Simulation summary

crystal	symmetry	case	theory	remark	result	expt.
Nb3W3Co6Ag	Cm	-	AM05	-	density of states within about 0.4 eV of the Fermi level 1.105 states/eV per atom	-
B1 scandium phosphide	-	under 4 GPa	PBEsol	-	density of states within about 0.2 eV of the Fermi level 0.132 states/eV per atom	-
CoGe4ScZr	Cmcm, #63	-	PBE	-	net moment 0.00 μB per atom	-
N2SnTi	R-3m, #166	under 15 GPa	LDA	-	density of states within about 0.2 eV of the Fermi level 0.170 states/eV per atom; mean Fermi velocity 2.796 10⁵ m/s	-
AsLiSe2	P4/mmm, #123	-	PET-MAD-S 1.6 (machine-learned potential)	-	elastic Debye temperature 303.5 K	-
TiS2 (titanium disulfide)	P-3m1, #164	+3% biaxial strain in (0001), no Poisson relaxation	LDA	-	mean Fermi velocity 2.819 10⁵ m/s; energy relative to the unstrained cell 18.44 meV/atom; mean in-plane stress, positive in tension 5.390 GPa	-
γ-copper(I) bromide	-	+1% strain applied along the [111] axis	PBE+D3(BJ)	-	volume 22.8 Å³ per atom	unstrained CuBr (F-43m): volume = 23.09 Å³/atom (diffraction)
BaSnO3	Imma	started as Pnma	r2SCAN	doubtful: it includes the strain energy of another functional's geometry	energy relative to the Imma structure 0.14 meV/atom	-
Cr2CuK3O8	P-3m1, #164	fixed K3NaCr2O8 cell	PBE	-	mean distance to the nearest neighbour 1.965 Å; mean distance from the Cu site to its 6 nearest neighbours 2.270 Å	-
tellurium-I	-	-	r2SCAN	-	bulk modulus 16 GPa	bulk modulus = 23.3 GPa (298 K)
N2Se2VW	P4/mmm, #123	biaxially strained by -1.5% in the (001) plane	PBE+D3(BJ)	-	strain normal to the (001) plane 0.812 %	-
WTe2 (tungsten ditelluride)	-	2D form	revPBE	-	lowest optical phonon at the zone centre (negative if imaginary) 117.3 cm⁻¹	-
CoPd2Ni	Cmmm	-	PET-OMat-S (machine-learned potential)	-	volume 13.2 Å³ per atom	-
Si4TaV	P2, #3	biaxially strained by +3% in the (001) plane	PBEsol	-	density of states within about 0.4 eV of the Fermi level 0.407 states/eV per atom	-
CuMnSb	I-4m2, #119	biaxially strained by +2% in the (100) plane	WC	-	largest spin moment on one atom 3.912 μB	unstrained CuMnSb (cubic half-Heusler, F-43m): ordered moment = 3.9 μB (for Mn)
As5Ga4Sb	Cm, #8	-	GFN1-xTB (tight binding)	-	bulk modulus 63 GPa	-
As2Mo2O	R-3m, #166	+1.5% strain applied along the [0001] axis	PET-MAD-S 1.6 (machine-learned potential)	-	volume 20.2 Å³ per atom	-
CdGeNSb	P3m1	-	PBEsol	-	bulk modulus 62 GPa	-
WTiO4	Cmmm	-	RPBE	-	density of states within about 0.2 eV of the Fermi level 0.652 states/eV per atom	-
Ta3Nb5N8	P3m1	-2.4% biaxial strain in the (0001) plane, other dimensions held	MACE-MPA-0 (machine-learned potential)	-	energy relative to the unstrained cell 39.05 meV/atom; mean in-plane stress, positive in tension -25.28 GPa	-
Li4Au2GaPb	R3m	-	WC	-	density of states within about 0.2 eV of the Fermi level 0.292 states/eV per atom	-
GeN4SiZn2	P2_1, #4	ε = -3% along [100], all other strain components zero	PBE	-	mean distance to the nearest neighbour 1.840 Å; shortest distance from Ge to its first shell of neighbours 1.847 Å; longest distance from Ge to its first shell of neighbours 1.861 Å	-
LiNiI4	-	sheet	AM05	-	work function 5.32 eV	-
L10 PdPt	-	-	revTPSS	-	computed band gap 0.00 eV	-
KLaO2	R-3m, #166	biaxially strained by +2.4% in the (10-10) plane	LDA	-	volume 18.2 Å³ per atom	unstrained KLaO2 (R-3m): volume = 18.49 Å³/atom (diffraction)
Al3GaN4	P-43m, #215	-	PBE	-	computed band gap 3.31 eV	Al0.75Ga0.25N (alloy, wurtzite, P63mc): band gap = 5.25 eV (film, 300 K, deep-UV photoluminescence)
Se7TeW4	Cm, #8	-	LDA	doubtful: the k-points may have missed a band edge, or a crossing of bands	computed band gap 0.79 eV	-
Al4Te2SeS	P3m1	-	PBE+D3(BJ)	-	mean electron mass 0.44 electron masses	-
MoSe8V3	C2/m, #12	-	PBEsol	-	net moment 0.28 μB per atom	-
CoNiSi	P3m1, #156	-	PBE	-	computed band gap 0.00 eV	-
NiPd2Si6	P-3m1, #164	-	PBE	-	volume 15.5 Å³ per atom	-
2H β-gallium selenide	-	-	vdW-DF-C09	-	energy of formation -0.58 eV per atom	GaSe (phase not stated): formation enthalpy = -161.2 kJ/mol